{"formula": "GaYBa2Te5", "sg": "Cmc21", "experiment": "band gap 1.08 eV (powder, diffuse reflectance)", "xc": "HSE06", "calculated least direct gap [eV]": 1.08}
{"formula": "SnBa2", "sg": "Pnma", "xc": "r²SCAN+rVV10", "density [g/cm³]": 5.04, "energy above competing phases [meV/atom]": -65, "cohesive energy [eV/atom]": 3.43}
{"formula": "PtTlF3", "sg": "Pm-3m", "xc": "HSE06", "calculated least direct gap [eV]": 2.82}
{"formula": "Ti3CoBa4O11", "sg": "P4/mmm", "xc": "r²SCAN", "formation energy [eV/atom]": -3.10}
{"formula": "RbCoFeF7", "sg": "Pc", "xc": "r²SCAN+U", "net magnetic moment [μB/atom]": 0.00}
{"formula": "Mn4LaKP4", "sg": "P4/mmm", "xc": "r²SCAN", "density [g/cm³]": 4.32, "energy above competing phases [meV/atom]": -18, "cohesive energy [eV/atom]": 4.01, "states at Fermi level [per eV per atom]": 0.13}
{"formula": "Cs4Pb2Sn3", "sg": "P21", "xc": "HSE06", "calculated band gap [eV]": 1.13}
{"formula": "Ag4Y4O9", "sg": "R3m", "xc": "r²SCAN", "density [g/cm³]": 5.91, "energy above competing phases [meV/atom]": 50, "cohesive energy [eV/atom]": 5.45}
{"formula": "FeCuLuCaO5", "sg": "Pmmm", "xc": "r²SCAN+U", "calculated band gap [eV]": 1.15}
{"formula": "LaF3", "sg": "P63/m", "experiment": "LaF3 (P-3c1): band gap 10.0 eV (approximate)", "xc": "HSE06", "calculated band gap [eV]": 9.79}
{"formula": "Pd2MnF6", "sg": "R3", "xc": "HSE06", "formation energy [eV/atom]": -1.84}
{"formula": "BiIrTe", "sg": "P213", "xc": "PBE", "formation energy [eV/atom]": -0.21}